Q: What does the study of doping limits (r2SCAN, against HSE06's band edges) give for tetragonal CuMg2GaS4 [I-42m]?
A: The E_pin(p-type) − E_VBM is 0.74 eV and the n-type doping limit below the CBM is 0.838 eV.

Q: What does r2SCAN meta-GGA give for Sr3TeO6 [R-3]?
A: The ρ is 4.99 g/cm³ and the cohesion energy is 4.99 eV per atom.

Task: estimate the r2SCAN meta-GGA result for Ta2Mn [I4/mmm].
Answer: elongation of the equilibrium crystal shape 1, flatness of the crystal's equilibrium form 1.02, largest {hkl} Wulff area fraction 36 %, area-weighted mean surface energy from the Wulff construction 3.085 J m⁻², formation energy ΔEf for a 5 nm crystallite 0.299 eV per atom and sphericity Ψ of the equilibrium particle shape 0.96

Q: What does r2SCAN, against HSE06's band edges give for interstitial Cl in Y2MoO6 [C2/c]?
A: The position of the defect's donor level below E_CBM is 2.29 eV, the acceptor ionization energy ΔEA from the valence band edge is 1.13 eV and the depth of the deepest CTL from the closest band edge is 1.13 eV.

Q: What does r2SCAN meta-GGA give for tetragonal RbFe2As2 [I4/mmm]?
A: The volume per atom is 22.8 Å³ per atom.

Task: estimate the r2SCANh result for cubic Ga26VN27 [Fm-3m].
Answer: theoretical E_gap 1.63 eV

Task: estimate the r2SCAN+rVV10 result for orthorhombic Sc5SbS4 [Immm].
Answer: formation energy -1.88 eV per atom

Q: What does HSE06 hybrid DFT give for Ba2TiSi2O8 [P4bm]?
A: The theoretical minimum direct energy gap is 6.00 eV, the theoretical band gap in the presence of spin-orbit coupling is 5.91 eV, the ρ is 4.39 g/cm³ and the energy relative to the most stable decomposition products is -12 meV per atom.
In experiments on it, the density is 4.45 g/cm³ (fresnoite, single crystal).

Q: What does r2SCAN meta-GGA give for orthorhombic Tb2Ni2Zn [Immm] (remark: 4f moments left out)?
A: The net magnetic moment μ is 0.00 μ_B/atom.

Q: What does r2SCAN meta-GGA give for rhombohedral Tb2Ir3Ga [R-3m]?
A: The bulk modulus K is 177 GPa.

Q: What does r2SCAN meta-GGA give for tetragonal Fe3Ir2 [I4/mmm]?
A: The volume per atom is 13.1 Å³ per atom.

Q: What does r2SCAN meta-GGA give for the (113) surface of tetragonal Pt5ZnP [P4/mmm]?
A: The electron work function is 5.30 eV.

Task: estimate the G0W0 with the Bethe-Salpeter equation (from r2SCAN) result for rhombohedral perovskite LaGaO3.
Answer: energy of the lowest-lying direct excitonic state at the G₀W₀+BSE level 5.81 eV and theoretical exciton binding energy included in the optical gap 0.25 eV

Task: estimate the r2SCAN+U+rVV10 result for kagome-staircase Mn3V2O8 (remark: the magnetic order is undecided).
Answer: maximum on-site magnetic moment 4.14 μ_B, μ0M 0.38 T and energy of the lowest non-ferromagnetic order relative to the ferromagnetic state -19 meV per magnetic atom
When it is measured, the ordered moment is 4 μB (for Mn, 3.04 K, neutron powder diffraction).

Task: estimate the r2SCAN meta-GGA result for the (010) surface of orthorhombic Hf2ZnB2 [Cmmm].
Answer: surface formation energy 2.00 J m⁻²

Q: What does r2SCAN+rVV10 give for orthorhombic Nd2InTe [Cmcm]?
A: The formation energy is -1.20 eV per atom.